ordered Cd0.8Hg0.2S0.6Se0.4(010) surface [R3m], thickness t = 8.4 Å by HSE12s -> calculated smallest direct gap 2.284 eV
La2AgP2O(110) surface [C2/m], thickness t = 8.0 Å by HISS+SOC -> calculated smallest direct gap 1.470 eV
ZrSnO4 [C2/c], (001) surface, 3.8 Å film by HSE06 -> calculated smallest direct gap 4.323 eV
ordered Mg0.25Zn0.75Te [P3m1] by r2SCAN+rVV10 -> calculated smallest direct gap 1.764 eV [expt.: Mg0.25Zn0.75Te (alloy, F-43m): band gap 2.4 eV (UV-vis-NIR transmittance)]
ordered BaSe0.5Te0.5 [R-3m] by HSE06 -> calculated smallest direct gap 2.775 eV
KIrS2 [R-3m], (11-20) surface, 9.3 Å film by PBEsol -> calculated smallest direct gap 0.365 eV
BaTiO3(001) surface [P21/m], thickness t = 6.3 Å by HSE06 -> calculated smallest direct gap 5.301 eV [expt.: bulk BaTiO3 (tetragonal, P4mm): smallest direct gap 3.13 eV (single crystal, 298 K, from k^2 extrapolation, optical absorption edge)]
Sr2P2O7(110) surface [C2/m], thickness t = 11.4 Å by PBEsol -> calculated smallest direct gap 4.427 eV